Calculated properties

When In4N3P in Cm is calculated with r2SCAN-L, the volume is 18.0 Å³ per atom.
When KAgCaSeS in P$\bar{1}$, triclinic is calculated with r2SCAN, the volume is 30.3 Å³ per atom.
When LuSF in P4/nmm, tetragonal is calculated with r2SCAN+SOC, the volume is 15.3 Å³ per atom. Experimentally, LuSF (R-3m) has a volume of 18.72 Å³/atom (diffraction).
We ran LDA on In3Ga2AlSb6 in P-4m2 and found that its volume is 30.9 Å³ per atom.
We ran PBEsol on Rh$_{2}$Ir in Immm, orthorhombic and found that its volume is 13.7 Å³ per atom.
We ran LDA on TaNb$_{2}$W$_{2}$Mo in Cmmm, orthorhombic and found that its volume is 16.0 Å³ per atom.
We ran PET-OMat-S (machine-learned potential) on Nb$_{5}$Cu in P4/mmm, tetragonal and found that its volume is 17.3 Å³ per atom.
When GaAl$_{3}$PAs$_{3}$ in Amm2, orthorhombic (+3% equibiaxial strain in (001)) is calculated with PET-OMat-S (machine-learned potential), the volume is 23.6 Å³ per atom.